PBEsol predicts that Mo2VNb5 [C2] (-4.5% uniaxial strain along [100]) has a computed bandgap energy of 0.00 eV.
HSE06 predicts that AgRb2Br3Cl [Amm2] has a density of states within about 0.2 eV of the Fermi energy of 0.462 states/eV per atom.
HSE06 gives KSe (dipotassium diselenide) [P63/mmc] a computed bandgap energy of 1.95 eV.
GFN1-xTB (tight binding) predicts that ordered InAs0.8Sb0.2 [Imm2] (remark: without LO-TO splitting) has a highest Γ-point phonon frequency of 231 cm-1.
SCAN gives ScSeF [P4/nmm] a computed bandgap energy of 0.94 eV.
SevenNet-l3i5 (machine-learned potential) gives HfLuN [P-6m2] (remark: without LO-TO splitting) a highest Γ-point phonon frequency of 418 cm-1.
PBEsol gives SnCoMg2 [P63/mmc] (+1% uniaxial strain along [11-20]) (remark: without LO-TO splitting) a highest Γ-point phonon frequency of 288 cm-1.
M06-SX gives rhombohedral barium bismuthate [R-3] (+1.6% uniaxial strain along [0001]) a volume of 16.7 Å³/atom. Experiment gives unstrained BaBiO3 (R-3) a volume of 16.52 Å³/atom (diffraction).
r2SCAN predicts that ScZrRhCu [F-43m] has a lowest ω_opt(Γ) (< 0 if imaginary) of 80.71 cm-1.
MACE-MPA-0 (machine-learned potential) predicts that Sn3In [I4/mmm] has a lowest ω_opt(Γ) (< 0 if imaginary) of 33.88 cm-1.
PBEsol gives Mn2BaSbAs [I4mm] (remark: not the ground state) a density of states within about 0.2 eV of the Fermi energy of 0.689 states/eV per atom, a spin polarisation of the electronic states near the Fermi level of -16.97 % and a largest local spin magnetic moment μ_spin of 2.125 μ_B.
r2SCAN gives KCsSe [P4/nmm] an orientationally averaged effective hole mass (harmonic average) of 1.740 m_e.
HSE06 predicts that Ba2V2Se2OF2 [I4/mmm] (remark: not the ground state) has a volume of 19.5 Å³/atom.
PBEsol gives Rh (rhodium) [P63/mmc] (-2% biaxial strain in the (0001) plane) an ab-plane electron-phonon resistivity at 300 K of 6.427 μΩ-cm, a phonon contribution to the c-axis resistivity at 300 K of 5.740 μΩ-cm, an electron-phonon coupling parameter of 0.382 and an electron MFP at 300 K of 6.989 nm. Experimentally, unstrained Rh (Fm-3m) has a resistivity of 4.5 μΩ cm (293 K, wrought metal) and an electron–phonon coupling constant of 0.27 (empirical, from tunnelling, Tc and specific heat). Experimentally, unstrained Rh (fcc, Fm-3m) has a resistivity of 4.7 μΩ cm (293 K).
HISS predicts that Al8LaCa3 [P3m1] has a density of states within about 0.4 eV of the Fermi energy of 0.406 states/eV per atom.
Stillinger-Weber (force field) gives ZnTe (zinc telluride) [P6422] (remark: doubtful: it relaxed to a cell whose proportions differ from the given one's by over 8%) an energy relative to zinc blende of 359.9 meV per atom.